DFT results

r²SCAN predicts that MgPtF6 [Fm-3m, No. 225] has a shear modulus of elasticity of 36 GPa and a Young's modulus of elasticity of 94 GPa.

r²SCAN predicts that TaNbW [Fmm2] has a mean atomic volume of 17 Å3/atom.

r2SCAN+rVV10 predicts that the AgCu2SbS4(1 0 2) surface [I-42m, No. 121] has an E_vac − E_F of 5.6 eV.

rev-vdW-DF2 predicts that Rh7Pt2 [C2/m, No. 12] has a mean atomic volume of 14 Å3/atom.

Boltzmann equation in r2SCAN+rVV10 predicts that Ag2GaTe3 [Imm2, No. 44] (temperature: 300) has a mean relative phonon linewidth at 300 K (dispersion-corrected r2SCAN) of 4.1 % and a r2SCAN BTE coherent share of κ_lat at 300 K of 5.35 %.

r²SCAN gives HfO2 [P42/nmc] a shear modulus of elasticity of 64 GPa and a Young's modulus of elasticity of 173 GPa. Measurements on HfO2 (P21/c) find a shear modulus of 109.2 GPa (powder, sonic resonance at room temperature). Measurements on HfO2 (monoclinic, P21/c) find a Young's modulus of 240 GPa (298 K).

r2SCAN+U gives V2Si2O7 [P-1, No. 2] a highest magnetic moment on any atom of 1.55 Bohr magnetons, a magnetisation μ_0M of 0.00 T and an energy gain of the FM state over the most stable alternative spin configuration of -4 meV per magnetic atom.

r2SCAN+U with independent particles and r2SCAN+U's gap, where absorption reaches 1 per μm predicts that monoclinic Ni3(AsO4)2 (gap: own, wavelength: 589, thickness: 50) (remark: 0.67 eV above the gap) has an absorption onset (α = 1 μm⁻¹) of 3.90 eV.